Simulation summary

1. Y2B (No. 166), keeping the Y2C lattice: DFT-r2SCAN near-Fermi-level density of states (DOS, window half-width ≈ 0.2 eV) 1.607 states/eV per atom, avg. Fermi velocity v_F 1.943 10⁵ m/s, free-carrier plasma energy averaged over all directions 3.150 eV, unscreened plasma energy in the basal plane 3.505 eV, ab-plane ρ × λ 9.343 10⁻¹⁶ Ω m²
2. t-zirconium(IV) oxide, +3% [110] uniaxial strain, lateral dimensions fixed: DFT (LDA) CBM effective mass 0.71 m0
3. fluorite-type SrCl2 (Fm-3m): PET-OMAD-S+D3(BJ) (machine-learned potential) orientation-averaged phonon thermal conductivity at room temperature 3.421 W/mK, mean κ_lat of the monoisotopic crystal at room temperature 3.452 W/mK; vs lab value: thermal conductivity 2.2074 W/(m K) (ceramic, 299.01 K, 99% dense, hot pressed with 3 vol% TiO2, corrected for radiation and TiO2, radial heat flow)
4. galena (lead monosulfide), +2% (001) biaxial strain: DFT-PBE cell volume per atom 28.0 Å³/atom; vs lab value: unstrained PbS (Fm-3m): volume 26.06 Å³/atom (250 K, diffraction)